Calculated properties

Compound, Space group, Case, measured, Theory, Remark, Result
B20 RuGe, P2₁3, biaxially strained by +2% in the (111) plane, -, SevenNet-0 (machine-learned potential), -, V/N 15.0 Å3/atom
orthorhombic AuCuSn₂, Pnnm, -, -, DFT (LDA), -, average DOS within approximately ±0.2 eV of the Fermi level 0.328 states/eV per atom
Hf3ZrO8, Pm-3m, -, -, DFT-PBEsol, -, calculated VBM–CBM gap 3.43 eV
Sr2MgGe2O7, P-421m, -, -, PBEsol+D3, doubtful: it includes the strain energy of another functional's geometry, E_form -2.48 eV per atom
tetragonal GeScSbSe₄, I-4m2, -, -, MACE-MPA-0 (machine-learned potential), -, E_form -0.65 eV per atom
orthorhombic Ag₂CuAl₂, Immm, biaxially strained by +0.5% in the (001) plane, -, EAM (force field), doubtful: it relaxed to a cell whose proportions differ from the given one's by over 8%, elastic strain energy 0.437 meV per atom; half-trace of the in-plane stress tensor (compression negative) 0.885 GPa
monoclinic RhPtCo₃Al₁₀, Pm, biaxially strained by +1.5% in the (001) plane, -, DFT-PBEsol, -, first-shell Co bond distance (max.) 2.694 Å; strain perpendicular to the (001) plane -0.973 %
Ag3AuIn4N4I4, C2, -, -, DFT-PBE, -, shortest Au–X distance (X in the first shell) 2.100 Å; first-shell Au bond distance (max.) 2.100 Å
Hf3N4, Fd-3m, -, Hf3N4 (I-43d): volume 10.75 Å³/atom (diffraction), DFT-PBEsol, -, V/N 12.9 Å3/atom
Mg17NiZn11, Cm, -, -, DFT-PBE, -, E_form -0.09 eV per atom
rhombohedral Mg₂AsI, R3m, biaxially strained by +1.5% in the (0001) plane, -, DFT-PBEsol, -, V/N 31.8 Å3/atom
Ca3Mn2O6, R-3c, -, -, PBE+U, -, net magnetization 0.18 Bohr magnetons per atom
rhombohedral Mg₂TiSnO₆, R3, biaxially strained by -1.2% in the (10-10) plane, -, LDA+U, -, orientationally averaged effective hole mass (harmonic average) 1.803 m₀
trigonal Ba₂TiCrO₆, P3m1, -, -, PBE+U, -, E_form -3.05 eV per atom
monoclinic In₆Se₇, P2₁/m, -, In6Se7 (P21): volume 25.55 Å³/atom (diffraction), DFT-PBEsol, -, V/N 25.3 Å3/atom
rhombohedral MoS₂, -, -, -, SevenNet-l3i5+D3(BJ) (machine-learned potential), -, softest optical mode frequency at q = 0 (negative if unstable) 249.0 1/cm